Simulation summary

* Ta2CrIr in P4/mmm, at 8 GPa: HSEsol calculated band gap 0.00 eV
* cristobalite-type AlPO4 in I-4: r2SCAN atomic volume 15.5 Å^3/atom [observed: AlPO4 (P3121): volume 12.86 Å³/atom (diffraction)]
* Cu2HgSnS4 in I-42m, -1.6% uniaxial strain along [100]: PBEsol lowest zone-center optical phonon frequency (negative if imaginary) 44.31 cm-1
* rhombohedral GeSi₇C₂ in R3m, biaxial ε∥ = -2%, (0001) plane: OFR2 atomic volume 15.9 Å^3/atom